Calculated properties

According to GGA-PBEsol, CuSiAsTe (R3m) has an energy of formation of 0.0 eV per atom.

At the GGA-PBEsol level, CaCe3Se2S2 (Pmm2) (2 + 2 superlattice) shows a volume of 24 Å³ per atom.

According to r²SCAN, LiLa₂AuO₂TeS (Pmm2) (periodic 1/1 multilayer) has an energy of formation of -2.4 eV per atom.

According to r²SCAN, RbK₂Cu₃P₂ (R3̄m) has an energy of formation of -0.4 eV per atom.

At the HSE06 level, BaSrSn2N4 (I-4) (1 + 1 superlattice) shows a calculated band gap of 2.4 eV.

At the PET-MAD-S 1.6+D3(BJ) (machine-learned potential) level, Cs₂HfF₄Br₂ (C2/m) (remark: doubtful: it relaxed to a cell whose proportions differ from the given one's by over 8%) shows an energy of formation of -3.2 eV per atom.

According to GGA-PBEsol, cubic Laves phase ZrMn₂ has a net moment of 0.5 μB per atom.

At the HISS level, Pd₃Se (Cmcm) shows a density of states within about 0.4 eV of the Fermi level of 0.243 states/eV per atom.

At the vdW-DF2 level, lanthanum ferrite (Pm3̄m) (remark: doubtful: it includes the strain energy of another functional's geometry) shows an energy of formation of -2.6 eV per atom. When LaFeO3 (Pnma) is measured, the formation enthalpy is -1351 kJ/mol (compiled experimental thermochemistry).

At the TASK level, NbRu₂Al (P4/mmm) shows a density of states within about 0.4 eV of the Fermi level of 0.163 states/eV per atom.

At the GGA-PBEsol level, Mo2W2Ir2PtAg (Pm) (2 + 2 superlattice) shows an energy of formation of -0.1 eV per atom.

At the GGA-PBEsol level, Rh2SnSiS2 (P21) (2 + 2 superlattice) shows a volume of 17 Å³ per atom.

At the GGA-PBEsol level, CaBiSbO4 (Cm) (1 + 1 superlattice) shows a density of 6.271 g/cm³, a mean distance to the nearest neighbour of 2.142 Å, a lattice constant a of 11.10 Å, a lattice constant b of 3.498 Å, a lattice constant c of 6.480 Å and a β of the conventional cell of 113.8 °.

According to GGA-PBEsol, MnFeCo (Cmmm) (periodic 1/1 multilayer) has a spin polarisation near the Fermi level of 14.50 % and a largest spin moment on one atom of 2.399 μB.

According to PET-OMat-S (machine-learned potential), TiRhCu₂Ni₂ (Imm2) (periodic 1/1 multilayer) has a volume of 12 Å³ per atom.

At the r²SCAN level, Ti₂MgZnGa₂ (P3̄m1) (periodic 2/2 multilayer) shows a bulk modulus of 105 GPa.

According to HISS, FeIr2Co (P4/mmm) has a net moment of 1.6 μB per atom.

At the r²SCAN level, ZrNi₂Ge₂ (I4/mmm) shows a density of 8.024 g/cm³, a mean distance to the nearest neighbour of 2.438 Å, a lattice constant a of 3.837 Å, a lattice constant c of 9.949 Å and a mean distance from Ge to its 5 nearest neighbours of 2.328 Å.

At the r²SCAN level, a sheet of TaS2 (two layers, parallel, S over a hollow) shows a density of states within about 0.2 eV of the Fermi level of 0.761 states/eV per atom.

At the GGA-PBEsol level, MgCdSc₄O₂ (R3̄m) (periodic 1/1 multilayer) shows an energy of formation of -1.6 eV per atom.

At the r2SCAN+D3(BJ) level, CdHgC2N4 (P-3m1) (3 + 3 superlattice) shows a mean electron mass of 1.01 electron masses.

At the r²SCAN level, HoOH (F4̄3m) shows a largest spin moment on one atom of 3.897 μB, a Poisson's ratio (Hill average) of 0.257, a longitudinal speed of sound in a polycrystal of 5.391 km/s, a transverse speed of sound in a polycrystal of 3.082 km/s and an elastic Debye temperature of 444.2 K.

At the GGA-PBEsol level, ZrPtNiCd (F-43m) shows a density of states within about 0.4 eV of the Fermi level of 0.673 states/eV per atom.

According to MACE-MPA-0 (machine-learned potential), KRbGd₂Se₂S₂ (P2/m) (periodic 1/1 multilayer) has a bulk modulus of 34 GPa.

According to rev-vdW-DF2, ZrNb2MoS8 (Cm) has a volume of 20 Å³ per atom.

According to r²SCAN, NbMo2Ru3 (P-6m2) has a density of states within about 0.4 eV of the Fermi level of 0.943 states/eV per atom.

At the optB88-vdW level, SrCaGe₂N₂ (P4mm) (periodic 1/1 multilayer) shows a bulk modulus of 68 GPa.

According to HSE06, SrCaO₂ (P3̄m1) (periodic 3/3 multilayer) has a volume of 16 Å³ per atom.

According to GGA-PBEsol, WPt2Pd2 (C2/m) has an energy of formation of -0.2 eV per atom.

At the MACE-MPA-0 (machine-learned potential) level, YScTi₄Co₂ (P1̄) (periodic 2/2 multilayer) shows a volume of 18 Å³ per atom.

At the GGA-PBEsol level, AgScS₂ (I4̄2d) shows an onset of strong absorption (10 per μm) of 2.394 eV, a reflectance at 589 nm of 29.60 %, a refractive index at 589 nm of 3.386, an extinction coefficient at 589 nm of 0.052, a refractive index at 193 nm of 1.809 and an extinction coefficient at 193 nm of 1.254.

At the GGA-PBEsol level, Sc₄InGaS₂ (P6̄m2) (periodic 1/1 multilayer) shows a volume of 20 Å³ per atom.